First-principles data

NdSF [Cmme]; PBEsol; energy of formation -3.0 eV per atom
hexagonal KGeAs [P63mc, No. 186]; PBEsol; hole mass (harmonic mean over directions) 0.261 m_e; shear modulus (Hill average) 22.20 GPa; Young's modulus (Hill average) 54.88 GPa; elastic constant C11 71.10 GPa; elastic constant C12 21.74 GPa
monoclinic SeS2 (selenium disulfide) [C2, No. 5], +0.5% uniaxial strain along [010]; DD-RSH-CAM; calculated band gap 2.6 eV
orthorhombic Ag5Cu intermetallic [Pmmm, No. 47]; GAM; density of states within about 0.2 eV of the Fermi level 0.291 states/eV per atom
periclase (magnesium oxide), -1% uniaxial strain along [001]; PBEsol; volume 9 Å³ per atom [experiment: unstrained MgO (Fm-3m): volume = 9.34 Å³/atom (300 K, diffraction)]
monoclinic K2ScBiTe4 (potassium scandium bismuth telluride) [P2/m, No. 10]; PBEsol; volume 34 Å³ per atom
tetragonal NbCoSi (niobium cobalt silicide) [P4/nmm, No. 129]; TPSS; energy of formation -0.7 eV per atom
orthorhombic Zr4RhCu intermetallic [Cmmm, No. 65]; PBEsol; density of states within about 0.2 eV of the Fermi level 0.550 states/eV per atom; shear modulus (Hill average) 52.83 GPa; Young's modulus (Hill average) 140.2 GPa; Poisson's ratio (Hill average) 0.327; longitudinal speed of sound in a polycrystal 5.117 km/s; transverse speed of sound in a polycrystal 2.593 km/s